How well do first-principles methods describe C4H7N5O2 (P21/c)?

Volume: calculated: r2SCAN+rVV10 8.76 Å³/atom | measured: 9.25 Å³/atom (153 K, diffraction)